{"formula": "MnP-type NiSi", "sg": "Pnma", "case": "(100) surface, ending in Si over 2 Ni", "xc": "r2SCAN", "work function [eV]": 4.92, "expt.": "NiSi (Pnma): work function = 4.82 eV"}
{"formula": "Mn4GaGeC2", "sg": "P-6m2", "case": "neutral Mn vacancy, site 2g at 0 0 0.34, Mn-rich", "xc": "r2SCAN", "formation energy before relaxation [eV]": 1.90, "change in total magnetic moment [μB]": -2.4}
{"formula": "(12-2) SrAg₂BiF₈ surface", "sg": "P-1", "case": "top layer SrAg₂BiF₈, then SrAg₂BiF₈", "xc": "r2SCAN", "azimuthally averaged tensile surface stress [N/m]": 0.5}
{"formula": "Sc3AgN", "sg": "I4/mcm", "case": "(101) surface, ending in half a plane of ScAg over Sc", "xc": "r2SCAN", "E_surf [J m-2]": 1.83}
{"formula": "NbO(AsO₄)", "sg": "P4/n", "case": "N_O, on the 8g position, fractional coordinates 0.05, 0.7, 0.77", "xc": "r²SCAN with HSE06 band edges", "remark": "further charges may be stable", "(0/+3) charge transition level above the VBM [eV]": 2.06, "(0/+3) charge transition level below the CBM [eV]": 2.78, "(−1/0) charge transition level above the VBM [eV]": 2.24, "(−1/0) charge transition level below the CBM [eV]": 2.60}
{"formula": "SiSSe", "sg": "Ibam", "case": "random-alloy phase", "xc": "HSE06", "band gap from the valence band maximum to the conduction band edge near k = (0, 1, 0.17) [eV]": 3.14}
{"formula": "ZrS₂", "sg": "R-3m", "case": "Liᵢ", "xc": "r²SCAN+rVV10 with HSE06 band edges", "(0/+1) charge transition level above the VBM [eV]": 1.62, "(0/+1) charge transition level below the CBM [eV]": 0.02}
{"formula": "SrAu2Ge2", "sg": "I4/mmm", "case": "(101) surface, ending in Sr over Au", "xc": "r2SCAN", "work function [eV]": 2.06}
{"formula": "CaZnO2", "sg": "Pna21", "case": "N on O's site, site 4a at 0.1 0.14 0.45", "xc": "r²SCAN with HSE06 band edges", "(0/+1) charge transition level above the VBM [eV]": 1.01, "(0/+1) charge transition level below the CBM [eV]": 2.83, "(−1/0) charge transition level above the VBM [eV]": 2.20, "(−1/0) charge transition level below the CBM [eV]": 1.64}
{"formula": "PtIn₆Ge₂O₉", "sg": "Fm-3m", "case": "Pt_Ge", "xc": "r²SCAN with HSE06 band edges", "number of singly occupied orbitals in the +1 charge state": 1, "number of singly occupied orbitals in the -1 charge state": 1, "number of singly occupied orbitals in the -3 charge state": 1, "number of singly occupied orbitals in the -4 charge state": 0.00}
{"formula": "InGaZnO₄", "sg": "P2/m", "case": "nearest-neighbor Al_Zn–Hf_In pair, ordered alloy", "xc": "HSE06", "remark": "shallow levels aren't counted", "most favorable charge state for all EF from VBM to CBM [e]": 2}
{"formula": "Ca2Mg5Si8O22F2", "sg": "C2/m", "xc": "r2SCAN", "average volume per atom [Å3/atom]": 11.6, "expt.": "volume = 11.51 Å³/atom (diffraction)"}
{"formula": "(100) cubic perovskite CaTiO₃ surface", "case": "top layer TiO₂, then CaO, from the bulk band edges", "xc": "HSE06", "ionization potential (IP) [eV]": 6.46}
{"formula": "Bi₆Ti₃TeO₁₈", "sg": "P1", "case": "v_O, position 1a, x/a = 0.39, y/b = 0.04, z/c = 0.91", "xc": "r²SCAN with HSE06 band edges", "remark": "further charges may be stable", "(0/+2) charge transition level above the VBM [eV]": 3.22, "(0/+2) charge transition level below the CBM [eV]": 0.53}
{"formula": "Sr₂Zr₇O₁₆", "sg": "R-3", "case": "v_Sr", "xc": "r²SCAN with HSE06 band edges", "remark": "further charges may be stable", "(−2/+1) charge transition level above the VBM [eV]": 1.28, "(−2/+1) charge transition level below the CBM [eV]": 4.39}
{"formula": "Cu₂MgSnS₄", "sg": "I-42m", "case": "vanadium-for-tin substitution, optimal growth conditions for forming the defect", "xc": "r²SCAN with HSE06 band edges", "E_form at the VBM (q = +1) [eV]": 0.51, "E_form at the VBM (q = 0) [eV]": 1.00, "E_form at the VBM (q = -1) [eV]": 2.15}